{"compound": "AgIn2AlF6", "space_group": "Fm-3m", "method": "LAK", "volume per atom [Å3/atom]": 16}
{"compound": "monoclinic Cd2Hg3STe4", "space_group": "Cm", "system": "-2.4% uniaxial strain along [010]", "method": "r2SCAN", "volume per atom [Å3/atom]": 33}
{"compound": "monoclinic Sn2Sb2Te3Se2", "space_group": "Cm", "method": "BEEF-vdW", "volume per atom [Å3/atom]": 34}
{"compound": "SnSi2Ge3", "space_group": "I-4m2", "system": "-1% uniaxial strain along [001]", "method": "PBEsol", "volume per atom [Å3/atom]": 23}
{"compound": "trigonal ScLaPt2Al2", "space_group": "P-3m1", "system": "at 8 GPa", "method": "HISS", "volume per atom [Å3/atom]": 19}
{"compound": "CsCl-type VRu", "system": "-3% biaxial strain in the (111) plane", "method": "SCAN+rVV10", "volume per atom [Å3/atom]": 13, "experiment": "unstrained VRu (Pm-3m): volume = 13.50 Å³/atom (diffraction)"}
{"compound": "hexagonal Ti4SiC2S", "space_group": "P-6m2", "method": "AM05", "volume per atom [Å3/atom]": 12}
{"compound": "SrCoZn6", "space_group": "P4/mmm", "method": "PBEsol", "volume per atom [Å3/atom]": 17}